{"formula": "ordered Mg₀.₇₅Zn₀.₂₅O", "sg": "No. 221", "case": "-3% isotropic strain within the (001) plane", "xc": "DFT (PBEsol)", "bulk modulus [GPa]": 190}
{"formula": "BeTe", "sg": "F-43m", "xc": "DFT (PBEsol)", "bulk modulus [GPa]": 61, "experiment": "bulk modulus = 66.8 GPa"}
{"formula": "B2 In1 N3", "sg": "No. 156", "xc": "DFT (LDA)", "bulk modulus [GPa]": 245}
{"formula": "B2 nickel beryllide", "xc": "PET-OMAD-S (machine-learned potential)", "bulk modulus [GPa]": 178}
{"formula": "Nb1 Ru2 Sb2 Ta1", "sg": "No. 115", "xc": "DFT (PBEsol)", "bulk modulus [GPa]": 190}
{"formula": "B1 lithium chloride", "xc": "DFT (PBEsol)", "bulk modulus [GPa]": 35, "experiment": "bulk modulus = 29.8 GPa (rocksalt, 293 K)"}
{"formula": "cubic diamond (carbon)", "xc": "DFT (PBEsol)", "bulk modulus [GPa]": 451, "experiment": "bulk modulus = 442 GPa (diamond, ultrasonic measurement)"}
{"formula": "Hg1 Se1 Te2 Zn2", "sg": "No. 119", "xc": "DFT (PBEsol)", "bulk modulus [GPa]": 51}
{"formula": "geikielite (magnesium titanate)", "sg": "No. 148", "case": "5 GPa", "xc": "PET-OMAD-S (machine-learned potential)", "bulk modulus [GPa]": 191, "experiment": "MgTiO3 (R-3): bulk modulus = 161 GPa (single crystal, high-pressure single-crystal X-ray diffraction)"}
{"formula": "ThCr2Si2-type ScCo₂Si₂", "xc": "PET-OMAD-S (machine-learned potential)", "bulk modulus [GPa]": 162}
{"formula": "platinum(II) sulfide", "sg": "No. 131", "case": "7.5 GPa", "xc": "PET-OMAD-S (machine-learned potential)", "bulk modulus [GPa]": 173}
{"formula": "L12 LaPd3", "sg": "Pm-3m", "xc": "DFT (PBEsol)", "bulk modulus [GPa]": 131}
{"formula": "Mg1 O3 Zn2", "sg": "No. 119", "xc": "DFT (PBEsol)", "bulk modulus [GPa]": 137}
{"formula": "HfTi2C2N", "sg": "P-3m1", "xc": "DFT (PBEsol)", "bulk modulus [GPa]": 267}
{"formula": "Al1 Au2 Li1", "sg": "No. 225", "xc": "DFT (LDA)", "bulk modulus [GPa]": 124}
{"formula": "magnesite (MgCO3)", "sg": "R-3c", "xc": "PET-OMAD-S (machine-learned potential)", "bulk modulus [GPa]": 110, "experiment": "bulk modulus = 117 GPa (magnesite, single crystal, high-pressure single-crystal XRD)"}
{"formula": "anatase-type tin dioxide", "xc": "DFT (PBEsol)", "bulk modulus [GPa]": 153, "experiment": "SnO2 (rutile, P42/mnm): bulk modulus = 212.31 GPa (298 K, adiabatic, Hill average from single-crystal constants, ultrasonic pulse)"}
{"formula": "Sc3TiN4", "sg": "Pm-3m", "xc": "DFT (PBEsol)", "bulk modulus [GPa]": 234}
{"formula": "rock-salt thallium bromide", "sg": "No. 225", "xc": "DFT (PBEsol)", "bulk modulus [GPa]": 21, "experiment": "TlBr (CsCl type, Pm-3m): bulk modulus = 22.47 GPa (single crystal, 293 K, adiabatic, ultrasonic pulse)"}
{"formula": "Ga2 Li1 Pd1", "sg": "No. 225", "xc": "DFT (LDA)", "bulk modulus [GPa]": 104}
{"formula": "ordered Cs₀.₂₅K₀.₇₅H", "sg": "No. 221", "xc": "DFT (LDA)", "bulk modulus [GPa]": 16}
{"formula": "Ag1 Rh3", "sg": "No. 221", "xc": "DFT (PBEsol)", "bulk modulus [GPa]": 236}
{"formula": "As2 B1 Ga1", "sg": "No. 115", "case": "-3.6% uniaxial deformation along [110]", "xc": "DFT (PBEsol)", "bulk modulus [GPa]": 102}
{"formula": "Nb1 Si1 Zr1", "sg": "No. 156", "xc": "DFT (r2SCAN)", "bulk modulus [GPa]": 123}
{"formula": "potassium fluoride", "sg": "No. 225", "xc": "DFT (PBE)", "bulk modulus [GPa]": 30, "experiment": "bulk modulus = 34.2 GPa (4.2 K)"}
{"formula": "C2 V1 W1", "sg": "No. 187", "xc": "DFT (r2SCAN)", "bulk modulus [GPa]": 343}
{"formula": "Ba1 Ge1 H1 Sc1", "sg": "No. 187", "xc": "PET-OMAD-S (machine-learned potential)", "bulk modulus [GPa]": 46}
{"formula": "CoRhAl3", "sg": "P3m1", "xc": "DFT (PBEsol)", "bulk modulus [GPa]": 153}
{"formula": "A15 Ti₃Sb", "xc": "PET-OMAD-S (machine-learned potential)", "bulk modulus [GPa]": 111}
{"formula": "bcc tantalum", "xc": "DFT (PBEsol)", "bulk modulus [GPa]": 208, "experiment": "bulk modulus = 190 GPa (adiabatic)"}
{"formula": "CaPd", "sg": "Pm-3m", "case": "on the lattice of CaCd", "xc": "PET-MAD-S 1.6 (machine-learned potential)", "bulk modulus [GPa]": 17}
{"formula": "NbRu2Al", "sg": "Fm-3m", "xc": "DFT (PBEsol)", "bulk modulus [GPa]": 251}